Simulation summary

* CaO: G0W0 with the Bethe-Salpeter equation (from r2SCAN) (remark: estimated for the indirect exciton, with the direct one at 6.36 eV) computed optical gap by G0W0 and the Bethe-Salpeter equation 5.91 eV; vs experimental value: band gap = 6.9 eV (rocksalt)
* Sr2Ta2O7 (Cmcm): G0W0 with the Bethe-Salpeter equation (from r2SCAN) computed optical gap by G0W0 and the Bethe-Salpeter equation 4.60 eV, energy of the lowest direct exciton by G0W0 and the Bethe-Salpeter equation 4.63 eV, computed binding energy of the exciton that the optical gap counts 0.52 eV; vs experimental value: band gap = 4.6 eV
* rhombohedral La3TbO6 (R-3): G0W0 with the Bethe-Salpeter equation (from r2SCAN) (remark: 4f levels left out) computed optical gap by G0W0 and the Bethe-Salpeter equation 5.65 eV, energy of the lowest direct exciton by G0W0 and the Bethe-Salpeter equation 5.65 eV, computed binding energy of the exciton that the optical gap counts 0.40 eV
* monoclinic BaSnS2 (P21/c): G0W0 with the Wannier-Mott model (from r2SCAN) (remark: estimated for the indirect exciton, with the direct one at 2.80 eV, and with the binding by the Wannier-Mott model) computed optical gap by G0W0 and the Bethe-Salpeter equation 2.65 eV; vs experimental value: band gap = 2.4 eV (monoclinic)
* tetragonal AgGaTe2 (I-42d): G0W0 with the Wannier-Mott model (from r2SCAN) (remark: with the binding by the Wannier-Mott model) computed optical gap by G0W0 and the Bethe-Salpeter equation 1.22 eV, energy of the lowest direct exciton by G0W0 and the Bethe-Salpeter equation 1.22 eV; vs experimental value: band gap = 1.32 eV (chalcopyrite, 298 K, direct)
* orthorhombic YGaN2 (Pmc21): G0W0 with the Wannier-Mott model (from r2SCAN) (remark: estimated for the indirect exciton, with the direct one at 2.39 eV, and with the binding by the Wannier-Mott model) computed optical gap by G0W0 and the Bethe-Salpeter equation 2.24 eV
* monoclinic Rb2TeO4 (P21/c): G0W0 with the Bethe-Salpeter equation (from r2SCAN) computed optical gap by G0W0 and the Bethe-Salpeter equation 3.92 eV, energy of the lowest direct exciton by G0W0 and the Bethe-Salpeter equation 3.92 eV, binding energy of the lowest singlet exciton on G0W0's levels 1.16 eV
* rhombohedral NaTaN2 (R-3m): G0W0 with the Bethe-Salpeter equation (from r2SCAN) (remark: estimated for the indirect exciton, with the direct one at 2.75 eV) computed optical gap by G0W0 and the Bethe-Salpeter equation 2.11 eV
* PtSnO4 (P2/m): G0W0 with the Wannier-Mott model (from r2SCAN) (remark: with the binding by the Wannier-Mott model) computed optical gap by G0W0 and the Bethe-Salpeter equation 0.95 eV, energy of the lowest direct exciton by G0W0 and the Bethe-Salpeter equation 0.95 eV
* orthorhombic Sc2TiO5 (Cmcm): G0W0 with the Bethe-Salpeter equation (from r2SCAN) (remark: estimated for the indirect exciton, with the direct one at 4.43 eV) computed optical gap by G0W0 and the Bethe-Salpeter equation 4.35 eV
* monoclinic NaInGeSe4 (P21/c): G0W0 with the Wannier-Mott model (from r2SCAN) (remark: with the binding by the Wannier-Mott model) computed optical gap by G0W0 and the Bethe-Salpeter equation 2.82 eV, energy of the lowest direct exciton by G0W0 and the Bethe-Salpeter equation 2.82 eV
* orthorhombic Ti2Sn3O10 (Cmm2): G0W0 with the Bethe-Salpeter equation (from r2SCAN) computed optical gap by G0W0 and the Bethe-Salpeter equation 3.37 eV, energy of the lowest direct exciton by G0W0 and the Bethe-Salpeter equation 3.37 eV, computed binding energy of the exciton that the optical gap counts 0.51 eV
* trigonal ZrSeS (P3m1): G0W0 with the Wannier-Mott model (from r2SCAN) (remark: estimated for the indirect exciton, with the direct one at 2.21 eV, and with the binding by the Wannier-Mott model) computed optical gap by G0W0 and the Bethe-Salpeter equation 1.52 eV; vs experimental value: ZrSeS (alloy, P-3m1): band gap = 1.32 eV (optical absorption)
* ScAsO3 (R3m): G0W0 with the Bethe-Salpeter equation (from r2SCAN) (remark: estimated for the indirect exciton, with the direct one at 5.97 eV) computed optical gap by G0W0 and the Bethe-Salpeter equation 5.65 eV
* rhombohedral RbBrO3 (R3m): G0W0 with the Bethe-Salpeter equation (from r2SCAN) computed optical gap by G0W0 and the Bethe-Salpeter equation 5.42 eV, energy of the lowest direct exciton by G0W0 and the Bethe-Salpeter equation 5.42 eV, computed binding energy of the exciton that the optical gap counts 1.60 eV
* orthorhombic Tl2SnO3 (Pnma): G0W0 with the Wannier-Mott model (from r2SCAN) (remark: estimated for the indirect exciton, with the direct one at 2.53 eV, and with the binding by the Wannier-Mott model) computed optical gap by G0W0 and the Bethe-Salpeter equation 2.22 eV
* rhombohedral AlGeSe (R-3m): G0W0 with the Wannier-Mott model (from r2SCAN) (remark: with the binding by the Wannier-Mott model) computed optical gap by G0W0 and the Bethe-Salpeter equation 1.69 eV, energy of the lowest direct exciton by G0W0 and the Bethe-Salpeter equation 1.72 eV
* tetragonal Ba3SiO5 (I4/mcm): G0W0 with the Bethe-Salpeter equation (from r2SCAN) computed optical gap by G0W0 and the Bethe-Salpeter equation 5.11 eV, energy of the lowest direct exciton by G0W0 and the Bethe-Salpeter equation 5.13 eV, computed binding energy of the exciton that the optical gap counts 0.65 eV
* Zn(N3)2 (C2): G0W0 with the Bethe-Salpeter equation (from r2SCAN) computed optical gap by G0W0 and the Bethe-Salpeter equation 4.41 eV, energy of the lowest direct exciton by G0W0 and the Bethe-Salpeter equation 4.41 eV, computed binding energy of the exciton that the optical gap counts 2.29 eV
* monoclinic FeAsS (P21/c): G0W0 with the Wannier-Mott model (from r2SCAN) (remark: estimated for the indirect exciton, with the direct one at 0.96 eV, and with the binding by the Wannier-Mott model) computed optical gap by G0W0 and the Bethe-Salpeter equation 0.85 eV; vs experimental value: band gap = 0.78 eV
* β-Si3N4: G0W0 with the Bethe-Salpeter equation (from r2SCAN) (remark: estimated for the indirect exciton, with the direct one at 6.52 eV) computed optical gap by G0W0 and the Bethe-Salpeter equation 6.28 eV; vs experimental value: Si3N4 (amorphous): band gap = 5.0 eV (298 K)
* Mg2Cd3Se5 (I-4m2): G0W0 with the Wannier-Mott model (from r2SCAN) (remark: with the binding by the Wannier-Mott model) computed optical gap by G0W0 and the Bethe-Salpeter equation 2.59 eV, energy of the lowest direct exciton by G0W0 and the Bethe-Salpeter equation 2.59 eV
* orthorhombic AgMg2InS4 (Pmn21): G0W0 with the Wannier-Mott model (from r2SCAN) (remark: with the binding by the Wannier-Mott model) computed optical gap by G0W0 and the Bethe-Salpeter equation 3.22 eV, energy of the lowest direct exciton by G0W0 and the Bethe-Salpeter equation 3.22 eV
* hexagonal ScGaO3 (P63cm): G0W0 with the Bethe-Salpeter equation (from r2SCAN) computed optical gap by G0W0 and the Bethe-Salpeter equation 5.24 eV, energy of the lowest direct exciton by G0W0 and the Bethe-Salpeter equation 5.32 eV, computed binding energy of the exciton that the optical gap counts 0.28 eV